DFT-r2SCAN predicts that In2ZrSnF10 [C2/m] (remark: doubtful) has an effective mass of electrons of 1.00 m₀.
DD-RSH-CAM gives rhombohedral Ba3V2O8 [R-3m, no. 166] a calculated band gap of 7.1 eV. When it is measured, the band gap is 3.8 eV (powder, diffuse reflectance).
HSE06@PBE gives Ga4As3F3 [Cm] a calculated minimum direct energy gap of 1.640 eV.
PET-OMat-S (machine-learned potential) predicts that orthorhombic Zr4TiNbN6 [Amm2, no. 38] has a volume of 12 Å3/atom.
vdW-DF2 predicts that rhombohedral In4BP5 [R3m, no. 160] has a calculated band gap of 0.0 eV.
WC predicts that trirutile Ta2VO6 (remark: not the ground state) has a largest on-site spin moment of 1.940 μB.
MS-B86bl predicts that tetragonal Ta2Co2Al [P4/mbm, no. 127] (+1.5% equibiaxial strain in (001)) (remark: doubtful) has a strain energy of 4.357 meV/atom.
DFT-PBEsol gives hexagonal AsF3 [P6_3/mmc, no. 194] a calculated minimum direct energy gap of 3.888 eV.
DFT (LDA) predicts that cubic LiTiRhGe [F-43m, no. 216] has an elastic modulus C44 of 121.0 GPa, a ν (Hill average) of 0.294, an aggregate compressional wave velocity VP of 6.141 km s⁻¹, a transverse elastic wave velocity in the polycrystal of 3.319 km s⁻¹ and a θD from the mean sound velocity of 467.8 K.
GW (G0W0@PBEsol) predicts that ZnCdHg4Se2Te4 [C2] has a calculated minimum direct energy gap of 1.897 eV.
DFT (LDA) gives cubic GaN (uniaxially strained by -1.6% along [110]) a volume of 11 Å3/atom. Experiment gives unstrained GaN (P63mc) a volume of 11.52 Å³/atom (diffraction).
CAM-B3LYP predicts that wurtzite-derived β-CuGaO2 has a calculated minimum direct energy gap of 4.430 eV and a median of the optical transition energies of 11.71 eV. Experiment gives it an optical gap of 1.47 eV (at an unstated temperature, by diffuse reflectance, on a powder).
DFT-r2SCAN gives tetragonal MnRu4Pb3 [I4/mmm, no. 139] (-0.8% equibiaxial strain in (001)) a volume of 17 Å3/atom.
PET-OMat-S (machine-learned potential) predicts that tetragonal HfNb3N2 [P4mm, no. 99] (in the unit cell of HfW3N2) has a modulus of rigidity (Hill average) of 111.6 GPa, an E_Hill of 298.4 GPa, an elastic modulus C11 of 448.3 GPa, an elastic modulus C12 of 259.3 GPa, an elastic modulus C13 of 218.4 GPa and an elastic modulus C33 of 454.5 GPa.
PBEsol+D3 predicts that beta-acetonitrile (C2H3N) [Cmc2_1, no. 36] (pressurized to 3 GPa) has a calculated minimum direct energy gap of 6.420 eV.
DFT-PBEsol gives orthorhombic Sn3PbO [Cmcm, no. 63] a density of 8.379 g/cm^3, a mean NN distance of 2.616 Å, a unit-cell edge length a of 3.236 Å, a b-axis lattice constant of 13.44 Å, a unit cell dimension c of 10.56 Å and a ⟨dNN⟩ (Sn site, 2-fold coordination) of 2.487 Å.
DFT-PBEsol predicts that tetragonal LaCuNb2O7Br [P4/mmm, no. 123] has a volume of 15 Å3/atom.
r2SCAN-L predicts that Rh2O3(II)-type Fe2O3 (uniaxially strained by +1% along [100]) has a net magnetization of 1.9 Bohr magnetons per atom. When unstrained Fe2O3 (γ) is measured, the saturation moment per atom is 0.48 μB (0 K).
DFT-r2SCAN predicts that tetragonal Sr2CoOsO6 [I4/m, no. 87] has a volume of 12 Å3/atom.
LDA+SOC predicts that hexagonal HfPo [P6_3/mmc, no. 194] has a density of states N(E) averaged over approximately EF ± 0.2 eV of 0.606 states/eV per atom and an avg. Fermi velocity vF of 2.259 10⁵ m/s.
DFT (LDA) predicts that tetragonal Ca2Lu2O5 [P4/mmm, no. 123] has an effective mass of electrons of 0.37 m₀.
DFT-r2SCAN predicts that orthorhombic MoCr2C [Cmcm, no. 63] has a density of states N(E) averaged over approximately EF ± 0.2 eV of 0.701 states/eV per atom.
SevenNet-l3i5+D3(BJ) (machine-learned potential) predicts that Cu2NbVO6 [R3] (-1.5% uniaxial strain along [0001]) has a volume of 11 Å3/atom.
BLYP gives tetragonal VMoNi8 [P4/m, no. 83] (remark: doubtful: it includes the strain energy of another functional's geometry) a formation energy from the elements of -0.1 eV per atom.